DFT results

Q: What does CHGNet 0.3.0 (machine-learned potential) give for cubic perovskite SrNbO3?
A: The mean atomic volume is 14 Å³/atom.
Measurements on SrNbO3 (Pnma) find a volume of 13.07 Å³/atom (diffraction).

Task: estimate the PBEsol result for CaSnNCl in R3m.
Answer: formation energy per atom -1.1 eV per atom

Task: estimate the PBEsol result for CdZnGa4O8 in F-43m (+1.2% uniaxial strain along [110]).
Answer: calculated density 6.292 g cm⁻³, average nearest-neighbor distance 2.002 Å, minimum first-shell coordination distance d_min of Ga 1.980 Å, longest Ga–neighbour distance in the first coordination sphere 2.042 Å and average strain perpendicular to the loading direction -0.395 %

Q: What does vdW-DF2 give for ScCd3Ag4 in Im-3m?
A: The calculated band gap is 0.0 eV.

Q: What does PBEsol give for A-type Sc2O3?
A: The formation energy per atom is -3.6 eV per atom.
In experiments on Sc2O3 (Ia-3), the formation enthalpy is -1908 kJ/mol (298 K, Kubaschewski thermochemical tables).

Q: What does PBE give for CaLa2BiO6 in R-3?
A: The near-Fermi-level density of states (DOS, window half-width ≈ 0.2 eV) is 0.512 states/eV per atom.

Task: estimate the MACE-MPA-0 (machine-learned potential) result for MoRu2Co in P4/mmm.
Answer: mean atomic volume 13 Å³/atom

Q: What does rigid-ion Morse (force field) give for ZrO2 in P42/nmc (+1% uniaxial strain along [100]) (remark: doubtful: this method may have relaxed the cell to another structure than the given one)?
A: The mean atomic volume is 11 Å³/atom.
As measured, unstrained ZrO2 (P42/nmc) has a volume of 11.16 Å³/atom (diffraction).